Simulation summary

With HSE06, we obtain for Bi2Sb2Se3Te3 (space group Cm, monoclinic) a calculated largest eigenvalue gap in the neighborhood of the Fermi level of 0.411 eV and a calculated HOMO-LUMO gap of 0.411 eV.

Experiment gives undoped InGaP2 (alloy, F-43m) a band gap of 1.9 eV (295 K). With HSE06, we obtain for the neutral In vacancy in InGaP2 (space group P3m1, trigonal) (36-atom cell) a calculated largest eigenvalue gap in the neighborhood of the Fermi level of 0.901 eV, a calculated HOMO-LUMO gap of 0.000 eV and a largest local spin magnetic moment μ_spin of 0.116 Bohr magnetons.

With PBEsol, we obtain for Al4SbAs3 (space group P-43m) a calculated largest eigenvalue gap in the neighborhood of the Fermi level of 0.629 eV and a calculated HOMO-LUMO gap of 0.629 eV.

Calculations on a sheet of Al2BN3 with HSE06@PBE yield a calculated largest eigenvalue gap in the neighborhood of the Fermi level of 4.377 eV and a calculated HOMO-LUMO gap of 4.377 eV.